Calculated properties

NaHF2 (R-3m, No. 166) by r2SCAN+D4 -> enthalpy of formation -2.42 eV atom⁻¹ [measured: formation enthalpy = -922 kJ/mol (trigonal, 298 K)]
rock salt LiCl, +2% (001) biaxial strain by DFT-r2SCAN -> computed direct band gap 7.295 eV [measured: unstrained LiCl (Fm-3m): band gap = 9.4 eV]
TiWRuCu (P4mm) by RPBE -> enthalpy of formation 0.06 eV atom⁻¹
gamma-Ni, spin-polarized, FM by DFT-r2SCAN -> density of states N(E) averaged over approximately EF ± 0.4 eV 1.277 states/eV per atom, spin polarisation in the vicinity of the Fermi level -77.92 %, maximum local spin moment 0.750 μ_B [measured: Ni (Fm-3m): ordered moment = 0.6 μB (for Ni, reduced to saturation at 0 K)]
Cd2Bi (P6_3/mmc, No. 194), P = 6 GPa by DFT-PBEsol -> density of states N(E) averaged over approximately EF ± 0.2 eV 0.424 states/eV per atom
h-BN (P6_3/mmc, No. 194), under uniaxial strain of -3% in the [11-20] direction by GFN1-xTB (tight binding) -> strain-induced change in total energy 21.04 meV atom⁻¹, axial stress under uniaxial loading (tensile positive) -24.74 GPa
CoNi3Ge2Si2 (Pm, No. 6) by DFT-PBEsol -> density of states N(E) averaged over approximately EF ± 0.2 eV 0.284 states/eV per atom
Sn4S2TeSe (Pm) by mBJ (remark: doubtful: the k-points may have missed a band edge, or a crossing of bands) -> average electron effective mass 0.36 m0